Simulation summary

BPC2 (P2221)
functional: GLLB-SC
electron band mass: 0.41 mₑ

Co3PdGe4 (C2/m), (100) surface, 11.6 Å film
functional: DFT-PBE
vacuum work function: 4.6 eV

LaB6 (Pm-3m), (111) surface, 7.2 Å film
functional: RPBE+D3
remark: doubtful
density of states N(E) averaged over approximately E_F ± 0.2 eV: 0.103 states/eV per atom

CdZn2Se3 (P3m1), (11-20) surface plane, 4.0-Å-thick slab
functional: DFT (LDA)
surface energy: 0.4 J/m^2

FeCoTe2 (Imm2)
functional: DFT-PBEsol
lattice parameter a: 3.933 Å
length of lattice vector b: 10.20 Å
cell length c: 6.818 Å
crystal density: 8.980 g/cm3
nearest-neighbor distance averaged over all atoms: 2.527 Å
closest atom–atom distance: 2.384 Å

TiRhCu2Al8 (P422), neutral O interstitial, 24-atom cell, from the pure elements
functional: DFT-PBEsol
formation enthalpy: -4.0 eV

cubic SrSi2
functional: AM05
remark: doubtful: it includes the strain energy of another functional's geometry
formation enthalpy: -0.5 eV per atom
experiment: SrSi2 (I41/amd): formation enthalpy = -120.9 kJ/mol, or -0.4177 eV/atom (298 K, Knudsen effusion mass spectrometry and weight loss)

Nb3CN2 (P-6m2), (11-20) surface, 4.5 Å film
functional: r2SCAN+D3(BJ)
vacuum work function: 3.9 eV

BN (P-6m2), 2D sheet, 1 ML
functional: rev-vdW-DF2
valence band maximum below the vacuum level: 6.0 eV

Ni (Fm-3m), (001) surface, 3.5 Å film
functional: DFT-PBEsol
vacuum work function: 5.1 eV
experiment: work function = 5.22 eV ((001) face)

SnSi2CGe2 (P3m1), Bi_Ge center (3-fold site), biaxially strained by -2% in the ordered crystal's own (0001) plane, 1 out of 8
functional: DFT (LDA)
remark: doubtful: it includes the strain energy of another functional's geometry
energy of substitution: 1.9 eV

C14 Laves phase KAu2 (P63/mmc)
functional: DFT-PBE
lattice parameter a: 5.767 Å
cell length c: 9.850 Å
crystal density: 10.14 g/cm3
nearest-neighbor distance averaged over all atoms: 3.060 Å
average distance between K and its 16 nearest neighbours: 3.471 Å
experiment: a = 5.623, c = 9.791 Å (diffraction)

In2GaP2As (Imm2)
functional: PBE+D3(BJ)
remark: doubtful: it includes the strain energy of another functional's geometry
formation enthalpy: -0.2 eV per atom

CaN2 (I4/mmm), Ta substituting for Ca, 1 in 8
functional: DFT-PBEsol
energy of substitution: 0.5 eV

Bi3AlO6 (R3), Sn_Bi center (site 3 of 3), 1 in every 9 substituted
functional: PET-OMat-S (machine-learned potential)
energy of substitution: -0.1 eV

C40 NbSi2 (P6222), (0001) surface, 4.4 Å film
functional: DFT-PBEsol
nearest-neighbor distance averaged over all atoms: 2.542 Å
film thickness (nucleus to nucleus): 2.323 Å
closest atom–atom distance: 2.542 Å

NaSbTe2 (R-3m), (11-20) surface plane, 10.9-Å-thick slab
functional: PBE+D3(BJ)
electron affinity χ: 4.0 eV

MgTa2O6 (P42/mnm), (100) surface, 4.8 Å film
functional: DFT-PBE
valence band maximum below the vacuum level: 8.0 eV

PbGe3STe3 (Pm)
functional: DFT (LDA)
electron band mass: 0.45 mₑ

MoGeSi (Cmmm), (010) surface, 16.2 Å film
functional: DFT-PBEsol
remark: doubtful: it includes the strain energy of another functional's geometry
surface energy: 2.0 J/m^2

3C-SiC (F-43m), (110) surface, 9.3 Å film, hydrogen-capped
functional: HSE06@PBE
calculated minimum direct band gap: 2.974 eV
experiment: bulk SiC (3C, F-43m): smallest direct gap = 6.0 eV (298 K)

GaNbO4 (I-4m2), (100) surface plane, 7.6-Å-thick slab
functional: SevenNet-0 (machine-learned potential)
surface energy: 0.4 J/m^2

β-Ag2Se, (100) surface plane, 9.0-Å-thick slab
functional: HSEsol
calculated minimum direct band gap: 1.819 eV
experiment: bulk Ag2Se (P212121): band gap = 0.2 eV (polycrystal)

SiSn (Ama2), (100) surface plane, 6.3 Å slab, dangling bonds saturated with H
functional: WC
electron affinity χ: 3.3 eV

Cd2SeTe (Pmn21), Bi_Te center, 25% Bi doping
functional: DFT (r2SCAN)
calculated energy separation between the highest filled and lowest empty states: 0.000 eV

SnSi4CGe4 (Cm), neutral Si-on-Ge antisite (site 2 of 4), 30-atom cell, from the pure elements
functional: MACE-MPA-0 (machine-learned potential)
formation enthalpy: -0.1 eV

SnGe2SeTe2 (Cm), (010) surface plane, 6.3-Å-thick slab
functional: DFT-PBE
electron affinity χ: 4.1 eV

CeAl3, thin (111)-oriented layer, thickness: approx. 10 Å
functional: DFT (r2SCAN)
vacuum work function: 3.4 eV

RuNiAgAl2 (I4mm)
functional: DFT-PBEsol
softest optical mode frequency at q = 0 (negative if unstable): 110.3 1/cm

BaSrBi4O8, 2D sheet
functional: DFT-PBE
remark: doubtful
valence band maximum below the vacuum level: 4.9 eV

ZrTiS4 (P21/m)
functional: DFT-PBEsol
lattice parameter a: 6.401 Å
length of lattice vector b: 3.653 Å
cell length c: 9.857 Å

HfSeTe, Sb substituting for Se in a sheet, 8.33% Sb
functional: DFT-PBEsol
vacuum work function: 5.0 eV